Task: estimate the r2SCAN result for Hf2TiCN2 (space group Imm2).
Answer: density of states within about 0.2 eV of the Fermi level 0.305 states/eV per atom

Q: What does PET-OMAD-S (machine-learned potential) give for monoclinic Pt₄GeSi₃ (space group Pm) (-1% [100] uniaxial strain)?
A: The volume is 15.2 Å³ per atom.

Task: estimate the PBE result for tetragonal GaKSe₂ (space group I4̄2d).
Answer: lowest optical phonon at the zone centre (negative if imaginary) 43.44 cm⁻¹

Task: estimate the PBE result for monoclinic Ge₂Si₃ (space group Cm) (external pressure of 2 GPa).
Answer: hole mass (harmonic mean over directions) 0.165 m_e

Task: estimate the HSE06@PBE result for hexagonal K₃Br₂I (space group P6̄m2) (in the unit cell of Tl₃Br₂I).
Answer: calculated smallest direct gap 4.492 eV

Q: What does MACE-MPA-0 (machine-learned potential) give for Mn2SiMoO7 (space group Cm)?
A: The volume is 13.3 Å³ per atom.

Q: What does PBEsol give for an atomically thin sheet of Ge₂SSe (+1% in-plane uniaxial strain perpendicular to the shortest lattice vector)?
A: The lattice constant a is 3.827 Å, the mean distance to the nearest neighbour is 2.441 Å, the height between the outermost atoms is 2.484 Å, the shortest distance from S to its first shell of neighbours is 2.367 Å, the longest distance from S to its first shell of neighbours is 2.522 Å and the transverse strain in the plane is -0.406 %.

Task: estimate the PBEsol result for HfTiO4 (space group I41/amd).
Answer: static dielectric constant 23.7
Measurements on HfTiO4 (phase not stated) find a static permittivity of 34.6 (ceramic, furnace-cooled (low) form).

Q: What does r2SCAN0+D4 give for rhombohedral NdNaS₂ (space group R3̄m) (+1% equibiaxial strain in (0001), other strain components zero)?
A: The largest spin moment on one atom is 2.992 μB.

Q: What does vdW-DF-C09 give for monoclinic MoHfGaAlO₈ (space group Cm) ((010) biaxial strain, ε = +2.4%)?
A: The calculated band gap is 1.65 eV.

Task: estimate the PET-OMat-S (machine-learned potential) result for trigonal NbHf₄CrN₆ (space group P3̄m1).
Answer: volume 11.0 Å³ per atom

Q: What does PET-OMat-S (machine-learned potential) give for monoclinic ZrHf₅N₆ (space group P2/m)?
A: The bulk modulus is 250 GPa.

Task: estimate the PBE result for an atomically thin sheet of TaSnSe₄.
Answer: density of states within about 0.2 eV of the Fermi level 0.446 states/eV per atom

Q: What does r2SCAN give for rhombohedral HZO (space group R3̄m)?
A: The electron effective mass is 0.96 electron masses.

Q: What does PBEsol give for rhombohedral TiBi₂MgS₆ (space group R3)?
A: The lattice constant a is 6.686 Å, the lattice constant c is 17.15 Å, the density is 5.121 g/cm³ and the mean distance to the nearest neighbour is 2.501 Å.

Q: What does r2SCAN give for BP (space group P63/mmc) (remark: doubtful: so small a gap may close between the k-points)?
A: The calculated band gap is 0.04 eV.
Measurements on BP (F-43m) find a band gap of 2.0 eV (298 K).

Task: estimate the AM05 result for an atomically thin sheet of B₂PN (-3% equibiaxial in-plane strain).
Answer: energy relative to the unstrained cell 53.55 meV/atom and mean in-plane stress, positive in tension -8.490 N/m

Q: What does RPBE give for MnFeCoPd (space group P4mm)?
A: The calculated band gap is 0.00 eV.

Q: What does PBE give for hexagonal Ni₉Nb₂Ta (space group P6₃mc)?
A: The volume is 12.4 Å³ per atom.

Q: What does PBEsol give for cubic Ag₂Mg (space group Fd3̄m) (in the unit cell of MgCu₂) (remark: without LO-TO splitting)?
A: The highest zone-center phonon is 470 cm⁻¹.

Task: estimate the SevenNet-0 (machine-learned potential) result for monoclinic In₂GeHfO₇ (space group Cm).
Answer: lowest optical phonon at the zone centre (negative if imaginary) 75.10 cm⁻¹

Q: What does PBE give for tetragonal beryllium sulphate (space group I4̄) (external pressure of 4 GPa)?
A: The volume is 11.0 Å³ per atom.
In experiments on BeSO4 (I-4) at ambient pressure, the volume is 11.59 Å³/atom (diffraction).

Task: estimate the optB88-vdW result for LaOH (space group Fddd) (at 6 GPa).
Answer: volume 16.5 Å³ per atom

Q: What does PBE give for monoclinic Si₃Ge₃N₈ (space group Pm) ((001) biaxial strain, ε = +1%)?
A: The hole mass (harmonic mean over directions) is 1.253 m_e and the mean in-plane stress, positive in tension is 3.790 GPa.

Task: estimate the rigid-ion Morse (force field) result for TiSi3O8 (space group I-42d) (I-4 order).
Answer: energy relative to the P-4m2 order -9.722 meV/atom

Q: What does PBEsol give for trigonal InSbNAs (space group P3m1)?
A: The elastic constant C44 is 24.17 GPa, the Poisson's ratio (Hill average) is 0.371, the longitudinal speed of sound in a polycrystal is 4.054 km/s, the transverse speed of sound in a polycrystal is 1.835 km/s and the elastic Debye temperature is 218.9 K.

Q: What does PBE give for orthorhombic Zn₆Co₁₁B₆ (space group Pmmm)?
A: The volume is 10.0 Å³ per atom.

Q: What does r2SCAN give for orthorhombic Nb₃HfO₈ (space group Immm)?
A: The volume is 12.0 Å³ per atom.

Task: estimate the PET-OMAD-S (machine-learned potential) result for orthorhombic BiInBa₂ (space group Amm2) (sheared by +3.6% between the [100] and [001] axes).
Answer: energy relative to the unstrained cell 1.157 meV/atom and shear stress 0.263 GPa

Task: estimate the GFN1-xTB (tight binding) result for rock salt lead(II) telluride (-2% [001] uniaxial strain).
Answer: volume 29.5 Å³ per atom
In experiments on unstrained PbTe (Fm-3m), the volume is 33.90 Å³/atom (diffraction).

Task: estimate the LDA result for SnHf3O8 (space group P3m1) (+1.6% biaxial strain in the (0001) plane, other dimensions held) (remark: doubtful).
Answer: energy relative to the unstrained cell 8.260 meV/atom

Task: estimate the PBEsol result for orthorhombic Zn₃S₂Se (space group Imm2).
Answer: shear modulus (Hill average) 32.63 GPa, Young's modulus (Hill average) 85.34 GPa, Poisson's ratio (Hill average) 0.307, longitudinal speed of sound in a polycrystal 5.027 km/s and transverse speed of sound in a polycrystal 2.650 km/s